DFT results

formula & symmetry & case & method & remark & result & experiment \\
\hline
tetragonal SnCuO$_{2}$ & #99 & - & vdW-DF-cx & doubtful: it relaxed to a cell whose proportions differ from the given one's by over 8%; without LO-TO splitting & highest-frequency Γ mode without LO–TO splitting 515 cm-1 & - \\
trigonal InBN$_{2}$ & #156 & - & MACE-MPA-0 (machine-learned potential) & without LO-TO splitting & highest-frequency Γ mode without LO–TO splitting 1148 cm-1 & - \\
TiMnO3 & R3c & - & DFT-PBEsol & not the ground state & average volume per atom 10 Å³ per atom & TiMnO3 (R-3): volume = 10.89 Å³/atom (diffraction) \\
rhombohedral ReSSe & #160 & on the lattice of WSSe & PBE+D3(BJ) & - & density of states within about 0.2 eV of the Fermi energy 0.940 states/eV per atom; Fermi-surface average of v$_{F}$ 2.475 10⁵ m/s & - \\
Ba3ZrSn2O9 & P4/mmm & - & SevenNet-0 (machine-learned potential) & - & average volume per atom 15 Å³ per atom & - \\
hexagonal CuFe & #187 & -2% biaxial strain in the (10-10) plane & DFT-r2SCAN & - & density of states within about 0.2 eV of the Fermi energy 0.573 states/eV per atom; Fermi-surface average of v$_{F}$ 4.491 10⁵ m/s; spin polarization ratio near the Fermi energy -50.15 %; maximum site-projected spin moment 2.810 μB; energy relative to the unstrained structure 8.066 meV per atom; average in-plane stress (tensile positive) -5.062 GPa & unstrained Fe0.5Cu0.5 (alloy, Fm-3m): ordered moment = 2.35 μB (for Fe, low-temperature saturation magnetization) \\
rhombohedral copper aluminum oxide & #166 & - & SevenNet-0 (machine-learned potential) & - & frequency of the lowest Γ-point optical mode (negative values denote imaginary frequencies) -118.9 cm-1 & - \\
Se3Cl2 & P21/c & -2.4% uniaxial strain along [100] & HSE06@PBE & - & theoretical E$_{g}$ (direct) 2.394 eV & - \\
GaAlN2 & Pmn21 & - & DFT-PBE & - & average volume per atom 11 Å³ per atom & - \\
Cs2TaPAs & Immm & - & SevenNet-l3i5 (machine-learned potential) & doubtful: it relaxed to a cell whose proportions differ from the given one's by over 8% & frequency of the lowest Γ-point optical mode (negative values denote imaginary frequencies) -40.13 cm-1 & - \\
AsSbSeTe2 & Imm2 & - & DFT-PBEsol & - & enthalpy of formation 0.0 eV/atom & - \\
AuAlSe$_{2}$ & - & ultrathin sheet, +3% biaxial strain in its plane & DFT (LDA) & - & energy relative to the unstrained structure 11.58 meV per atom; mean in-plane stress (σ$_{xx}$ + σ$_{yy}$)/2 (negative in compression) 1.432 N/m & - \\
MgHfHg6 & P-6m2 & -2.25% uniaxial strain along [0001] & PW91 & - & density of states within about 0.2 eV of the Fermi energy 0.417 states/eV per atom; energy relative to the unstrained structure 2.345 meV per atom; uniaxial stress (tension positive) -1.871 GPa & - \\
hexagonal TaSTe & #187 & - & MACE-MPA-0 (machine-learned potential) & doubtful: it includes the strain energy of another functional's geometry & enthalpy of formation -0.6 eV/atom & - \\
orthorhombic tridymite (silica) & #20 & +1.2% biaxial strain in the (001) plane & Tersoff (force field) & - & average volume per atom 16 Å³ per atom & unstrained SiO2 (C2221): volume = 15.08 Å³/atom (diffraction) \\
LiMnO2 & P2/c & at 6 GPa & DFT-PBE & - & largest Li–ligand distance in the first coordination shell 2.262 Å; volume change -5.574 % & - \\